r2SCAN predicts that the rhenium osmium boride Re$_4$Os$_5$B [No. 187] (spin-unpolarized) has a formation enthalpy of -0.12 eV per atom.
r2SCAN+U+rVV10 gives BiCoGeO$_5$ [No. 55] a density of 6.92 g cm⁻³, an E$_{hull}$ (compound itself excluded from the hull) of 174 meV/atom and a N(E$_F$) of 0.10 per eV per atom.
r2SCAN+U predicts that the sodium titanium fluoride Na$_2$Ti$_3$F$_8$ [No. 12] has a formation enthalpy of -3.16 eV per atom.
r2SCAN predicts that ZrN (zirconium(III) nitride) [No. 194] (spin-unpolarized) has a mean atomic volume of 12.1 A^3/atom. In experiments on ZrN (Fm-3m), the volume is 11.99 Å³/atom (diffraction).
r2SCAN+U predicts that the manganese vanadium oxide Mn$_3$VO$_4$ [No. 65] has a net magnetic moment μ of 0.00 Bohr magnetons per atom.
r2SCAN predicts that the copper iridium oxide Cu$_4$IrO$_4$ [No. 25] has a formation enthalpy of -0.64 eV per atom.
r2SCAN predicts that the barium molybdenum oxide BaMoO$_3$ [No. 194] has a modulus of rigidity of 67 GPa and a Young's modulus E of 172 GPa. When BaMoO3 (cubic perovskite, Pm-3m) is measured, the shear modulus is 94 GPa.
r2SCAN gives Ni$_2$Al intermetallic [No. 164] a mean atomic volume of 11.2 A^3/atom.
r2SCAN gives the (310) face of molybdenum manganese carbide MoMn$_4$C$_2$ [No. 15] a work function of 4.01 eV.
r2SCAN gives BeInBS4 [I-4] a formation enthalpy of -0.74 eV per atom.
derived from the RPA on the spins' coupling (on r2SCAN+U's orbitals) gives La2NiMnO6 [P-62c] an E$_{FM}$ − E$_{AFM}$ for the lowest antiparallel configuration (RPA) of 44 meV per magnetic atom.
HSE06 predicts that Zn$_3$SnGe$_2$Sb$_2$Te$_2$ [No. 119] has a calculated bandgap of 0.17 eV.
r2SCAN+U gives the gold chromium fluoride AuCrF$_3$ [No. 59] a maximum atomic magnetic moment μ$_{max}$ of 2.41 μB, a magnetization of 0.00 T, an abs(P(E$_F$)) of 0.00 % and a min(E$_{non}$-FM) − E$_{FM}$ of -17 meV per magnetic atom.
r2SCAN gives Ti$_3$Co$_2$GeC$_3$ [No. 123] a calculated bandgap of 0.00 eV.
r2SCAN gives La7Be3B39 [R3] a modulus of rigidity of 123 GPa and a Young's modulus E of 297 GPa.
r2SCAN+rVV10 predicts that the (310) face of barium magnesium antimonide BaMgSb$_2$ [No. 62] has a surface energy of 0.66 J/m².
r2SCANh predicts that pyrochlore bismuth pyrotitanate has a calculated minimum direct band gap of 3.78 eV, a calculated band-gap energy (incl. SOC) of 3.31 eV, a density of 7.63 g cm⁻³ and an E$_{hull}$ (compound itself excluded from the hull) of 61 meV/atom. When it is measured, the band gap is 2.8 eV (pyrochlore, approximate).
r2SCAN+U predicts that Ni2Ga2O5 [Pmma] has a density of 6.21 g cm⁻³ and an E$_{hull}$ (compound itself excluded from the hull) of 25 meV/atom.
PET-OMat, harmonic, on a structure that the potential relaxed and DFT didn't predicts that the strontium copper oxide Sr$_3$Cu$_2$O$_4$ [No. 63] has a lowest Γ-point optical phonon frequency from a machine-learned potential (negative if imaginary) of 22 cm⁻¹, an ω$_{max}$(Γ) (MLIP, no LO-TO splitting) of 625 cm⁻¹, a minimum phonon frequency over cell-doubling q-points with a machine-learned interatomic potential (negative values denote imaginary frequencies) of 12 cm⁻¹, a wavenumber of the largest imaginary mode from a machine-learned force field (written as negative, 0 if absent) of 0 cm⁻¹, a highest phonon frequency from a machine-learned interatomic potential of 625 cm⁻¹ and an average phonon frequency from a machine-learning interatomic potential of 222 cm⁻¹.
r2SCAN+U+rVV10 gives the hafnium molybdenum chloride HfMoCl$_8$ [No. 3] a mean atomic volume of 26.0 A^3/atom.
r2SCAN gives ordered AgGa$_{0.5}$Al$_{0.5}$O$_2$ [No. 11] a mean atomic volume of 11.5 A^3/atom.
r2SCAN+rVV10 gives GaSbTe [No. 166] a modulus of rigidity of 14 GPa and a Young's modulus E of 35 GPa.
r2SCAN gives the ruthenium technetium oxide RuTcO$_4$ [No. 4] a net magnetic moment μ of 0.00 Bohr magnetons per atom.
r2SCAN gives DyYbHf intermetallic [No. 147] (remark: 4f moments left out; the magnetic order is undecided) a maximum atomic magnetic moment μ$_{max}$ of 0.24 μB, a magnetization of 0.00 T, an abs(P(E$_F$)) of 0.00 % and a min(E$_{non}$-FM) − E$_{FM}$ of 0.0 meV per magnetic atom.